| Formula | Symmetry | measured | Theory | Cell volume per atom [Å3/atom] |
|---|---|---|---|---|
| Gd₂NiGe₂ | C2/m | - | DFT-r2SCAN | 20.2 |
| BaBi₂SnS₅ | Cmcm | - | DFT-r2SCAN | 26.9 |
| ZnPtO₂ | P4₂/mmc | - | DFT-r2SCAN | 12.4 |
| Eu2GeO4 | P21 | - | DFT-r2SCAN | 15.8 |
| NiB | P2₁3 | NiB (Cmcm): volume 8.02 Å³/atom (diffraction) | DFT-r2SCAN | 8.0 |
| delafossite LuAgO₂ | - | - | r²SCANh | 15.6 |
| Mn5Cl8 | P-3m1 | - | r²SCAN+U+rVV10 | 22.6 |
| SrLaMgTaO6 | C2/m | - | DFT-r2SCAN | 12.7 |
| CuAu-ordered CuGaS₂ | - | CuGaS2 (I-42d): volume 18.75 Å³/atom (diffraction) | DFT-r2SCAN | 18.6 |
| FeSO₄ | I-4 | FeSO4 (Pnma): volume 11.81 Å³/atom (293 K, diffraction) | r²SCAN+U | 15.9 |
| Sr₃Cr₂O₈ | C2/c | Sr3Cr2O8 (R-3m): volume 13.89 Å³/atom (diffraction) | r²SCAN+U | 13.9 |
| Ti₃SnH | Pm-3m | - | DFT-r2SCAN | 14.5 |